DFT results

Task: estimate the PET-OMat-S (machine-learned potential) result for Ba6N2PSb (space group P4/mmm).
Answer: formation energy -0.69 eV per atom

Task: estimate the r2SCAN+rVV10 result for copper aluminium ditelluride (space group Amm2) (remark: doubtful: it includes the strain energy of another functional's geometry).
Answer: formation energy -0.11 eV per atom

Task: estimate the optB88-vdW result for AlTa3C2 MAX phase (-1.5% biaxial strain in the (10-10) plane).
Answer: density of electronic states g(E) within roughly 0.4 eV on either side of the Fermi level 0.201 states/eV per atom

Experiment gives unstrained ZrO2 (Pca21) a volume of 11.28 Å³/atom (diffraction).
Task: estimate the PET-OMat-S (machine-learned potential) result for zirconium(IV) oxide (space group Pca2_1) (-3.6% biaxial strain in the (100) plane).
Answer: cell volume per atom 11.0 A^3/atom